Simulation summary

compound	space group	case	theory	remark	result	experimental value
Mn3Ta2Hf	I4/mmm	I4/mmm ordered phase, 67% dissimilar pairs	r2SCAN	-	spin polarisation near the Fermi level -29.75 %; largest spin moment on one atom 0.346 μB	-
Pt4Pd	C2/m	-	BEEF-vdW	doubtful: it includes the strain energy of another functional's geometry	formation energy 0.00 eV/atom	-
MnBa2TeO6	P4/mmm	-	PBEsol	-	volume 13.5 Å³/atom	MnBa2TeO6 (Fm-3m): volume 13.91 Å³/atom (diffraction)
Y6C2N	C2/m	-	LDA	-	computed band gap 0.00 eV	-
NiPt2Ti3Si3	Cc	-	SevenNet-l3i5 (machine-learned potential)	-	bulk modulus 169 GPa	-
CuPdHf	I4mm	-	HSE06	-	volume 16.1 Å³/atom	-
Hg2Ba4AsP3	P1	P1 ordered phase, 38% dissimilar pairs	HSE06	-	formation energy -0.96 eV/atom	-
Co4V3ZrGe4	Pm	-	HSE06	-	density of states within about 0.4 eV of the Fermi level 0.367 states/eV per atom	-
CaNaSbCl6	P312	-	LDA	-	electron effective mass 1.08 m_e	-
Hf2Mn2CSi2	I4/mmm	-	HSE06	-	computed band gap 0.00 eV	-
tetragonal Nb4N3	-	sheared by +6.75% between the [001] and [100] axes	PBEsol	-	computed band gap 0.00 eV	unstrained Nb4N3 (tetragonal, I4/mmm): band gap 0 eV (a metal, no gap)
NiS2	P63mc	under uniaxial strain of -2.4% in the [11-20] direction	rVV10	-	density of states within about 0.2 eV of the Fermi level 0.376 states/eV per atom; energy relative to the unstrained cell 4.220 meV/atom; uniaxial stress, positive in tension -3.414 GPa	-